DFT results

Formula; Symmetry; Case; Method; Calculated band gap [eV]; expt.
monoclinic Hf₃S₅Se; Cm; freestanding sheet, 1 layer; HSE06@PBE; 1.8; bulk Hf3S5Se (alloy, P-3m1): band gap 1.73 eV (300 K, optical absorption edge)
tetragonal ordered PtCd₀.₅Zn₀.₅; P4/mmm; (110) facet, 4.1 Å film; DFT-r2SCAN; 0.0; -
cubic ordered Al₀.₇₅In₀.₂₅; Pm-3m; -; DFT-r2SCAN; 0.0; -
trigonal ordered InAs₀.₅Sb₀.₅; P3m1; (11-20) facet, 6.8 Å film; DFT (LDA); 0.7; InAs0.5Sb0.5 (alloy, zinc blende, F-43m): band gap 0.11 eV (film, 5 K, magneto-infrared transmission)